LiMoO2 (space group R-3m) by r2SCAN+U => volume 10 A^3/atom
tetragonal Au4LaCs (space group P4/nbm) by r2SCAN meta-GGA => magnetic moment 0.0 μB per atom
trigonal AlScMnSe4 (space group P3m1) by r2SCAN+rVV10 => formation energy per atom -1.3 eV atom⁻¹
trigonal MnNiTe3 (space group P3m1) by r2SCAN+rVV10 => formation energy per atom -0.3 eV atom⁻¹
hexagonal IrMgBa2O6 (space group P63mc), (10-10) face by r2SCAN meta-GGA => valence band maximum below the vacuum level 4.0 eV
orthorhombic AlInCuTe4 (space group P2221) by r2SCAN+rVV10 => formation energy per atom -0.4 eV atom⁻¹
monoclinic CrIn2Te6 (space group C2/m) by r2SCAN+rVV10 => magnetic moment 0.4 μB per atom
trigonal RuMnSb2 (space group P-3m1) by r2SCAN+rVV10 => calculated density 8.35 g/cm³, atomization energy per atom 4.17 eV atom⁻¹, electronic DOS g(EF) 0.365 per eV per atom
orthorhombic CuC (space group Cmce) by r2SCAN+rVV10 => magnetic moment 0.0 μB per atom
triclinic ZrRhSbSe5 (space group P-1) by r2SCAN+rVV10 => volume 26 A^3/atom
SiO2 (space group Ia-3d) by HSE06 hybrid DFT => HSE06 Young's modulus 102 GPa, HSE06 shear modulus G 38 GPa, bulk modulus of elasticity 102 GPa [expt.: SiO2 (amorphous): Young's modulus = 70 GPa (bulk); SiO2 (amorphous, fused quartz): shear modulus = 31 GPa (293 K); SiO2 (amorphous, fused silica): bulk modulus = 37 GPa (298 K, adiabatic)]
trigonal YbBr2 (space group P-3m1) by r2SCAN+rVV10 => formation energy per atom -2.2 eV atom⁻¹
BaMn3S4 (space group Pbcm) by r2SCAN meta-GGA => formation energy per atom -1.4 eV atom⁻¹
monoclinic ZrPd2BiS6 (space group Pm) by r2SCAN+rVV10 => volume 22 A^3/atom
cubic MoZn4N4 (space group P-43m) by r2SCAN meta-GGA => calculated density 6.32 g/cm³, decomposition energy (negative if stable) 472 meV atom⁻¹, atomization energy per atom 3.25 eV atom⁻¹, electronic DOS g(EF) 0.11 per eV per atom
monoclinic Ni2BaAs2 (space group C2/m), nonmagnetic calculation by r2SCAN meta-GGA => calculated density 6.68 g/cm³, atomization energy per atom 4.17 eV atom⁻¹, electronic DOS g(EF) 0.642 per eV per atom
MgB6H5 (space group Imma) by r2SCAN meta-GGA => magnetic moment 0.0 μB per atom
Zr2Gd2O7 pyrochlore by r2SCAN meta-GGA => bulk modulus B 177 GPa [expt.: bulk modulus = 156 GPa (powder)]
triclinic TiMnCa2Sr2Ge2O12 (space group P1) by HSE06 hybrid DFT => computed fundamental gap including spin–orbit effects 2.95 eV
hexagonal ReCN (space group P-6m2) by HSE06 hybrid DFT => bulk modulus K at the HSE06 level 409 GPa, HSE06 shear modulus G 251 GPa, HSE06 Young's modulus 626 GPa
orthorhombic TiSc2O5 (space group Cmcm) by r2SCAN+U => volume 13 A^3/atom
hexagonal Ta2Mg3N4 (space group P63/mmc) by r2SCAN meta-GGA => formation energy per atom -1.1 eV atom⁻¹
monoclinic Si2O6S (space group C2/m) by r2SCAN+rVV10 => volume 13 A^3/atom
rhombohedral Al3CrC3 (space group R3m), double counting: fixed, bands: r2scan, kelvin: 600 by r2SCAN+DMFT at 600 K with a fixed double counting, paramagnetic => DMFT spectral gap in the paramagnetic state 0.0 eV, largest screened local moment along one axis from paramagnetic DMFT 1.69 Bohr magnetons, maximum DMFT instantaneous local moment √⟨m_z²⟩ 2.39 Bohr magnetons
orthorhombic CuPd2CoGe2 (space group Pmn21) by r2SCAN meta-GGA => volume 14 A^3/atom
CrTi3Se6S2 (space group Cm) by r2SCAN+rVV10 (remark: the magnetic order is undecided) => highest magnetic moment on any atom 2.62 Bohr magnetons, magnetisation μ0M 0.12 T, magnitude of the spin polarization at the Fermi level 40 %, min(E_non-FM) − EFM 1 meV per magnetic atom
monoclinic CuSiO3 (space group C2/c) by r2SCAN+U => volume 10 A^3/atom [expt.: CuSiO3 (R-3): volume = 15.50 Å³/atom (diffraction)]
BiCoO3 (space group Pnma), (010) surface, no spin by r2SCAN meta-GGA (remark: may be polar) => γ_surf 1.1 J/m^2
zinc-blende BiIn by derived from ABINIT (r2SCAN) and from the RPA on formation and cohesion (on r2SCAN's orbitals) => RPA formation energy minus that of the density functional 0.10 eV atom⁻¹
tetragonal Al2CuO4 (space group I-42d), double counting: following, bands: r2scan, kelvin: 600 by r2SCAN+DMFT at 600 K, paramagnetic => paramagnetic DFT+DMFT gap 4.4 eV, largest screened local moment along one axis from paramagnetic DMFT 0.90 Bohr magnetons, maximum DMFT instantaneous local moment √⟨m_z²⟩ 0.97 Bohr magnetons
orthorhombic CoSrO2 (space group Fdd2) by r2SCAN+U => magnetic moment 0.0 μB per atom
triclinic InCoTeO5 (space group P-1) by r2SCAN+U+rVV10 => highest magnetic moment on any atom 2.61 Bohr magnetons, magnetisation μ0M 0.00 T, min(E_non-FM) − EFM -3 meV per magnetic atom